We ran SevenNet-0 (machine-learned potential) on rhombohedral CoOsZr2 (space group #166) (+1.5% isotropic strain within the (110) plane) (remark: not the ground state) and found that its volume per atom is 17.4 Å^3/atom.

When kyanite (Al2SiO5) (space group P-1) (-1.2% biaxial strain in the (100) plane) is calculated with PET-OMat-S+D3(BJ) (machine-learned potential), the volume per atom is 9.1 Å^3/atom. In experiments on unstrained Al2SiO5 (P-1), the volume is 9.14 Å³/atom (diffraction).

We ran WC on rhombohedral CaGe2O6Zn (space group #148) and found that its volume per atom is 12.6 Å^3/atom. Experimentally, CaGe2O6Zn (C2/c) has a volume of 12.01 Å³/atom (298 K, diffraction).

We ran r2SCAN on cubic HfMnNiRh (space group #216) and found that its volume per atom is 15.0 Å^3/atom.

When orthorhombic Au2CoIn (space group #47) is calculated with SevenNet-0 (machine-learned potential), the volume per atom is 17.1 Å^3/atom.

When TaTe2 (space group R3m) (at 6 GPa) is calculated with BEEF-vdW, the volume per atom is 24.9 Å^3/atom. In experiments on TaTe2 (C2/m) at ambient pressure, the volume is 26.32 Å³/atom (diffraction).

When orthorhombic AsIrLaPRu (space group #44) is calculated with PET-MAD-S 1.6 (machine-learned potential), the volume per atom is 18.8 Å^3/atom.

We ran r2SCAN on cubic BiHgNaSr (space group #216) (-3% isotropic strain within the (001) plane) and found that its volume per atom is 29.4 Å^3/atom.

When ZnTi2Te4 (space group C2/m) is calculated with N12, the volume per atom is 23.0 Å^3/atom.

When rhombohedral InPSeZn (space group #160) is calculated with BLYP, the volume per atom is 27.0 Å^3/atom.

We ran HSE06 on monoclinic HgLi2S3SeSi (space group #8) (Cm-type order, 67% pairs of dissimilar atoms) and found that its volume per atom is 21.4 Å^3/atom.

When orthorhombic AgCoCuNi (space group #25) (uniaxial strain ε = -1% along [001]) is calculated with MACE-MPA-0 (machine-learned potential), the volume per atom is 13.1 Å^3/atom.